Calculated properties

Q: What does MACE-MPA-0 (machine-learned potential) give for lithium iron nitride (Ibam, orthorhombic) (sheared by +5.4% between the [001] and [100] axes)?
A: The energy relative to the unstrained cell is 3.805 meV/atom and the shear stress is 2.391 GPa.

Task: estimate the GGA-PBEsol result for NaLaZn2Cd2P4 (Pm, monoclinic).
Answer: shortest distance from Cd to its first shell of neighbours 2.527 Å and longest distance from Cd to its first shell of neighbours 2.619 Å

Q: What does PBE+D3(BJ) give for ordered In0.5Ga0.5Se0.75Te0.25 (P3m1, trigonal) (remark: doubtful)?
A: The elastic constant C44 is 9.47 GPa and the Poisson's ratio (Hill average) is 0.296.

Task: estimate the r2SCAN+D3(BJ)-ATM result for Ba2AlSbO6 (P4/mmm, tetragonal) (remark: doubtful).
Answer: hole mass (harmonic mean over directions) 1.436 m_e

Q: What does GGA-PBEsol give for HfVO4 (P-4m2, tetragonal) (at 3 GPa)?
A: The net moment is 0.17 μB/atom.

Task: estimate the HSE06@PBE result for ordered Ga0.5Al1.5S3 (R-3, rhombohedral).
Answer: calculated smallest direct gap 2.300 eV

Task: estimate the GGA-PBE result for ordered Sc0.5Ga0.5N (Imma, orthorhombic) (remark: doubtful: it includes the strain energy of another functional's geometry).
Answer: energy of formation -0.95 eV/atom

Experimentally, unstrained InP (zinc blende, F-43m) has a highest zone-centre phonon of 305 cm⁻¹ (single crystal, 300 K, Raman scattering).
Task: estimate the GGA-PBEsol result for InP (P63mc) (on the lattice of InAs) (remark: without LO-TO splitting).
Answer: top optical phonon 282 cm-1

Q: What does GGA-PBEsol give for PbBiO2Cl (Cmcm) (-1% biaxial strain in the (100) plane) (remark: without LO-TO splitting)?
A: The top optical phonon is 533 cm-1.

Q: What does GGA-PBE give for ScInSi2O7 (C2) (-2% biaxial strain in the (010) plane)?
A: The mean electron mass is 0.56 m_e.

In the lab, BiFeO3 (perovskite) shows a saturation moment per atom of 0.01 μB (in a saturating field, 5 K, weak ferromagnetism of canted antiferromagnet, epitaxial film, SQUID magnetometry).
Q: What does DFT-LDA give for bismuth ferrite (R3c, rhombohedral) (remark: not the ground state)?
A: The net moment is 0.62 μB/atom.

Q: What does DFT-LDA give for Ti4In2CO (P-3m1) (-1.5% biaxial strain in the (0001) plane)?
A: The density of states within about 0.2 eV of the Fermi level is 0.522 states/eV per atom.

Q: What does RPBE give for Hf3NbTi2C6 (C2/m, monoclinic) ((001) plane strained biaxially by +1%)?
A: The density of states within about 0.4 eV of the Fermi level is 0.204 states/eV per atom.

Task: estimate the DFT-LDA result for L10 iron platinum (P4/mmm, tetragonal) ((001) plane strained biaxially by +1%).
Answer: lowest optical phonon at the zone centre (negative if imaginary) 169.3 cm⁻¹

Task: estimate the r²SCAN result for GaInNAs (P3m1, trigonal).
Answer: density of states within about 0.2 eV of the Fermi level 0.085 states/eV per atom

Task: estimate the WC result for BYNO (P4/mmm, tetragonal) (P4/mmm configuration, 67% heteroatomic pairs) (remark: doubtful: it includes the strain energy of another functional's geometry).
Answer: energy relative to the Fm-3m order 43.01 meV/atom